First-principles data

r²SCAN predicts that Zn₃CuS₄ (P-43m, #215) (uniaxially strained by +2% along [111]) has a lattice constant a of 5.351 Å, a density of 4.207 g/cm³, a mean distance to the nearest neighbour of 2.298 Å, a shortest distance from S to its first shell of neighbours of 2.281 Å, a longest distance from S to its first shell of neighbours of 2.337 Å and a mean transverse strain of -0.579 %. r²SCAN gives Ti2Cu3Ag3 (Pmm2) (+1.2% biaxial strain in the (001) plane) a lattice constant a of 4.533 Å, a lattice constant b of 5.771 Å, a lattice constant c of 4.613 Å, a density of 8.394 g/cm³, a mean distance to the nearest neighbour of 2.670 Å and a shortest distance from Ti to its first shell of neighbours of 2.681 Å. r²SCAN gives ordered Ru₃Al₂Si₀.₅Ge₀.₅ (C2/m, #12) (uniaxially strained by -1% along [100]) a lattice constant a of 8.324 Å, a lattice constant b of 5.957 Å, a lattice constant c of 6.642 Å, a density of 8.655 g/cm³, a mean distance to the nearest neighbour of 2.536 Å and a shortest distance from Si to its first shell of neighbours of 2.515 Å. HSE06+D3 gives ordered Sc₂Se₁.₅Te₁.₅ (R-3m, #166) ((0001) plane strained biaxially by -0.75%) a lattice constant a of 3.954 Å, a lattice constant c of 59.75 Å, a density of 4.923 g/cm³, a mean distance to the nearest neighbour of 2.751 Å, a shortest distance from Sc to its first shell of neighbours of 2.607 Å and a longest distance from Sc to its first shell of neighbours of 2.857 Å. r²SCAN predicts that Mg2ZnO3 (P-3m1) has a lattice constant a of 2.989 Å, a lattice constant c of 7.302 Å, a density of 4.762 g/cm³ and a mean distance to the nearest neighbour of 2.101 Å. PBEsol gives GaAl3As4 (R3m) (-1% biaxial strain in the (0001) plane) a lattice constant a of 3.975 Å, a lattice constant c of 39.53 Å, a density of 4.148 g/cm³, a mean distance to the nearest neighbour of 2.443 Å, a shortest distance from Ga to its first shell of neighbours of 2.442 Å and a longest distance from Ga to its first shell of neighbours of 2.450 Å. rev-vdW-DF2 predicts that GeSb₂Te₄ (R3m, #160) has a lattice constant a of 4.247 Å, a lattice constant c of 42.60 Å, a density of 6.187 g/cm³, a mean distance to the nearest neighbour of 2.987 Å, a shortest distance from Sb to its first shell of neighbours of 3.008 Å and a longest distance from Sb to its first shell of neighbours of 3.190 Å. Measurements on GeSb2Te4 (stable, layered, R-3m) find a density of 6.467 g/cm³ (calculated from lattice parameters). r²SCAN predicts that RuCo2Ni2Si10 (R3m) (-3.6% biaxial strain in the (0001) plane) has a lattice constant a of 3.638 Å, a lattice constant c of 49.42 Å, a density of 5.426 g/cm³, a mean distance to the nearest neighbour of 2.272 Å, a shortest distance from Ni to its first shell of neighbours of 2.256 Å and a longest distance from Ni to its first shell of neighbours of 2.412 Å. r²SCAN predicts that Zr₃FeCu (Fmmm, #69) has a lattice constant a of 5.697 Å, a lattice constant b of 8.914 Å, a lattice constant c of 14.51 Å, a density of 7.085 g/cm³ and a mean distance to the nearest neighbour of 2.550 Å. r²SCAN predicts that Nb3Si5C8 (P3m1) (+2.4% uniaxial strain along [1-100]) has a lattice constant a of 3.236 Å, a lattice constant c of 21.48 Å, a density of 4.455 g/cm³, a mean distance to the nearest neighbour of 1.941 Å, a shortest distance from Si to its first shell of neighbours of 1.876 Å and a longest distance from Si to its first shell of neighbours of 1.966 Å. HSE06 gives M-type LuTaO₄ ((001) plane strained biaxially by -1%) a lattice constant a of 6.853 Å, a lattice constant b of 10.77 Å, a lattice constant c of 5.031 Å, a density of 9.835 g/cm³, a mean distance to the nearest neighbour of 1.955 Å and a shortest distance from O to its first shell of neighbours of 1.859 Å. Measurements on unstrained LuTaO4 (phase not stated) find a density of 9.75 g/cm³. r²SCAN+D3(BJ) gives C₄H₄GaI₃N₂ (P-1, #2) (external pressure of 2 GPa) a lattice constant a of 6.869 Å, a lattice constant b of 8.960 Å, a lattice constant c of 9.000 Å, a density of 3.695 g/cm³, a mean distance to the nearest neighbour of 1.489 Å and a shortest distance from N to its first shell of neighbours of 1.330 Å. Experimentally, C4H4GaI3N2 (P-1) has a = 7.149, b = 9.399, c = 9.517 Å (single crystal, 123 K, single-crystal X-ray diffraction, on the paper's own axes). HSE06 gives ordered Cd₀.₃Hg₀.₁Zn₀.₆S (Pm, #6) a lattice constant a of 6.850 Å, a lattice constant b of 3.958 Å, a lattice constant c of 16.50 Å, a density of 4.688 g/cm³, a mean distance to the nearest neighbour of 2.386 Å and a β of the conventional cell of 97.96 °. r²SCAN predicts that Ti₅WZn₂ (I4/mmm, #139) has a lattice constant a of 4.495 Å, a lattice constant c of 12.64 Å, a density of 7.201 g/cm³ and a mean distance to the nearest neighbour of 2.744 Å. r²SCAN+rVV10 predicts that FeBr3 (R-3) (at 0.5 GPa) has a lattice constant a of 6.375 Å, a lattice constant c of 17.99 Å, a density of 4.650 g/cm³, a mean distance to the nearest neighbour of 2.529 Å, a shortest distance from Fe to its first shell of neighbours of 2.529 Å and a longest distance from Fe to its first shell of neighbours of 2.533 Å. When FeBr3 (hexagonal, R-3) at ambient pressure is measured, the density is 4.5 g/cm³. When FeBr3 (α-TiCl3 type, R-3) at ambient pressure is measured, a = 6.42, c = 18.4 Å (X-ray diffraction). r²SCAN predicts that ordered Ga₀.₅Al₀.₅P₀.₆₂₅As₀.₃₇₅ (Pmm2, #25) (external pressure of 4 GPa) has a lattice constant a of 3.865 Å, a lattice constant b of 7.731 Å, a lattice constant c of 10.90 Å, a density of 3.909 g/cm³, a mean distance to the nearest neighbour of 2.351 Å and a shortest distance from As to its first shell of neighbours of 2.398 Å. HSE06+D3 gives C22H14N2 (P21/c) a lattice constant a of 9.566 Å, a lattice constant b of 5.238 Å, a lattice constant c of 15.23 Å, a density of 1.441 g/cm³, a mean distance to the nearest neighbour of 1.156 Å and a β of the conventional cell of 112.4 °. r²SCAN+rVV10 predicts that ReSTe (P-6m2, #187) has a lattice constant a of 3.369 Å, a lattice constant c of 13.04 Å, a density of 8.958 g/cm³ and a mean distance to the nearest neighbour of 2.551 Å. r²SCAN+D3(BJ) gives C₁₈H₄Cl₄As₄S₄ (P-1, #2) (external pressure of 2 GPa) a lattice constant a of 6.774 Å, a lattice constant b of 8.059 Å, a density of 2.716 g/cm³, a mean distance to the nearest neighbour of 1.452 Å, a shortest distance from H to its first shell of neighbours of 1.079 Å and a longest distance from H to its first shell of neighbours of 1.082 Å. HSE06 gives ordered CuIn₀.₅Ga₀.₅O₂ (R-3m, #166) a lattice constant a of 3.144 Å, a lattice constant c of 69.25 Å, a density of 6.315 g/cm³ and a mean distance to the nearest neighbour of 1.908 Å. r²SCAN gives Ba₂UZnO₆ (Fm-3m, #225) a lattice constant a of 8.398 Å, a density of 7.558 g/cm³, a mean distance to the nearest neighbour of 2.262 Å, a shortest distance from Zn to its first shell of neighbours of 2.119 Å and a longest distance from Zn to its first shell of neighbours of 2.119 Å. In the lab, it shows a = 8.397 Å (experimental value quoted from Galasso). HSE06+D3 gives CBr₄ (C2/c, #15) (external pressure of 8 GPa) a lattice constant a of 10.28 Å, a lattice constant b of 4.890 Å, a lattice constant c of 9.637 Å, a density of 5.128 g/cm³ and a mean distance to the nearest neighbour of 1.911 Å. r²SCAN gives SrZnF₄ (I4₁/a, #88) a lattice constant a of 5.452 Å, a lattice constant c of 11.62 Å, a density of 4.402 g/cm³, a mean distance to the nearest neighbour of 2.018 Å, a shortest distance from Sr to its first shell of neighbours of 2.478 Å and a longest distance from Sr to its first shell of neighbours of 2.504 Å. Experimentally, SrZnF4 (I41/a) has a = 5.448, c = 11.657 Å (diffraction). r²SCAN predicts that Ba₃Au₄In₂ (C2/m, #12) (uniaxially strained by -1.6% along [010]) has a lattice constant a of 12.67 Å, a lattice constant b of 4.736 Å, a lattice constant c of 9.695 Å, a density of 8.940 g/cm³, a mean distance to the nearest neighbour of 3.003 Å and a shortest distance from Ba to its first shell of neighbours of 3.312 Å.